Computed values

- AlB2-type MoB₂: PBE+rVV10L V/N 8.8 Å3/atom [measured: volume = 8.27 Å³/atom (diffraction)]
- AlB₂P₂As (#119), +0.5% axial strain in the [001] direction: WC V/N 15.0 Å3/atom
- AgSn₂ (#225), at the lattice parameters of PtSn₂: DFT-PBE (remark: doubtful) N(E) within ~0.2 eV of EF 0.492 states/eV per atom, Fermi-surface average of vF 10.75 10⁵ m/s
- Al4PSb3 (R3m): DFT-r2SCAN mass density 3.855 g/cm³, avg. NN distance rNN 2.556 angstrom, unit cell dimension a 4.246 angstrom, lattice parameter c 41.72 angstrom, mean bond length between the Sb site and its 4 nearest neighbours 2.641 angstrom